Calculations on GeSiAs2 (space group #8) with r2SCAN yield a magnetic moment per atom of 0.00 μB/atom.
Calculations on PbSnSb2Te2 (space group #156) with r2SCAN+rVV10 yield a mean atomic volume of 32.5 Å³/atom.
With the RPA on formation and cohesion (on r2SCAN's orbitals), we obtain for B2 FeCo (space group Pm-3m) (remark: from ferromagnetic hcp Co) a formation energy from exact exchange plus RPA correlation (EXX+RPA) of -0.12 eV atom⁻¹.
With r2SCAN+rVV10, we obtain for discandium trisulfide (space group #70) an elastic shear modulus of 43 GPa and a Young's modulus of elasticity of 106 GPa.
With r2SCAN+rVV10, we obtain for Zn7CoTe8 (space group #216) a magnetic moment per atom of 0.00 μB/atom.
With r2SCAN, we obtain for Cs2Ta3Ru2MoTe6 (space group #6) a current spin polarization P (majority minus minority) of 0.00 %, a ħω_p (minimum over directions) of 0.19 eV, a largest r2SCAN plasma frequency ωp over all directions of 1.49 eV, a resistivity–mean free path product of 123.5 10⁻¹⁶ Ω m², a (ρλ)_min (best transport axis) of 50.8 10⁻¹⁶ Ω m² and an rms group velocity of electrons at the Fermi energy of 1.84 10⁵ m/s.
With PBEsol, we obtain for a (221)-oriented HfZn2Al surface (space group #123) a work function Φ of 4.18 eV.
With r2SCAN+rVV10, we obtain for Cs3LiF4 (space group #167) a magnetic moment per atom of 0.00 μB/atom.
With HSE06, we obtain for Ca3In2Si3O12 garnet a calculated Eg of 5.67 eV.
With r2SCAN+rVV10, we obtain for pyrite-type MgTe2 (space group Pa-3) a B0 of 44 GPa.
Calculations on SrFe2Si2 (space group #139) with r2SCAN yield a formation energy of -0.25 eV atom⁻¹.
Calculations on SrLa2O4 (space group #227) with harmonic phonons in HSE06 (as a correction to r2SCAN's) yield an average phonon frequency (HSE06) of 242 cm^-1, a zero-point vibrational energy calculated with HSE06 of 45.0 meV per atom, a HSE06 frequency of the lowest cell-doubling zone-boundary mode (imaginary modes shown as negative) of 53 cm^-1, an upper limit of the phonon spectrum calculated with HSE06 of 503 cm^-1, a HSE06-calculated single-axis √⟨u²⟩ of Sr at T = 0 K of 0.0411 Å and a Sr mean force constant ⟨F⟩ from HSE06 of 101 N/m.
Calculations on Ba3SrNiO5 (space group P4/nmm) with r2SCAN+U yield an elastic shear modulus of 42 GPa and a Young's modulus of elasticity of 110 GPa.
When SrAl4O7 (C2/c) is measured, the volume is 13.03 Å³/atom (diffraction). Calculations on strontium dialuminate (space group #15) with r2SCAN yield a mean atomic volume of 13.1 Å³/atom.
With HSE06, we obtain for TlTaO3 (space group P41212) a calculated Eg of 1.58 eV.
Calculations on hexagonal Laves phase MoBe2 with PBEsol yield a mean atomic volume of 10.2 Å³/atom.